Task: estimate the DFT-LDA result for B2 AlRu (Pm-3m).
Answer: mean atomic volume 13.0 Å³/atom
Experimentally, AlRu (Pm-3m) has a volume of 13.39 Å³/atom (diffraction).

Q: What does rSCAN give for InGa (C2/m) (remark: doubtful: it includes the strain energy of another functional's geometry)?
A: The E − E(CsCl-type) is -8.90 meV per atom.

Q: What does PBEsol+U give for TiIrO4 (P21/c) (-1.5% uniaxial strain along [001])?
A: The mean atomic volume is 10.7 Å³/atom.

Q: What does SevenNet-0 (machine-learned potential) give for LaNi3 (R-3m) (at 12 GPa)?
A: The mean atomic volume is 14.0 Å³/atom.
Experiment gives LaNi3 (R-3m) at ambient pressure a volume of 15.56 Å³/atom (diffraction).

Q: What does WC give for TaVCo6 (P-6m2)?
A: The density of electronic states g(E) within roughly 0.2 eV on either side of the Fermi level is 0.910 states/eV per atom.

Task: estimate the PBEsol+D3(BJ) result for CaCd2Sb2 (P-3m1).
Answer: lowest optical-branch frequency at the BZ center (negative for an imaginary mode) 49.70 cm-1

Q: What does r2SCAN meta-GGA give for L12 ZrAl3?
A: The single-crystal elastic constant C44 is 82.45 GPa, the Poisson's ratio (Voigt–Reuss–Hill average) is 0.227, the polycrystalline longitudinal sound velocity is 7.088 km s⁻¹, the polycrystalline shear wave velocity is 4.215 km s⁻¹ and the elastic-constant Debye temperature TD is 540.2 K.
Experimentally, ZrAl3 (I4/mmm) has a Poisson's ratio of 0.19 (single crystal) and a Debye temperature of 575 K (from elastic constants, from measured room-temperature elastic constants).

Q: What does GGA-PBE give for ordered Mg0.5Zn0.5O (Pmmn)?
A: The mean atomic volume is 9.9 Å³/atom.

Task: estimate the PET-OMAD-S (machine-learned potential) result for NbP (P-6m2) (on the lattice of WP) (remark: without LO-TO splitting).
Answer: highest Γ-point phonon frequency 445 cm-1
In experiments on unstrained NbP (non-centrosymmetric body-centred tetragonal (NbAs type), I41md), the highest zone-centre phonon is 389.2 cm⁻¹ (single crystal, 300 K, polarized micro-Raman).

Q: What does PET-OMat-S (machine-learned potential) give for SrCaAsCl (Pmmm)?
A: The bulk elastic modulus is 36 GPa.

Q: What does r2SCAN meta-GGA give for Au3Ag4In5 (Cm) (-1.5% biaxial strain in the (010) plane)?
A: The density of electronic states g(E) within roughly 0.4 eV on either side of the Fermi level is 0.276 states/eV per atom and the mean in-plane normal stress in the tension-positive convention is -2.363 GPa.

Task: estimate the r2SCAN meta-GGA result for Mg4PbP2Sb2 (P4/mmm) (on the lattice of Mg4PbP2As2).
Answer: calculated E_gap 0.00 eV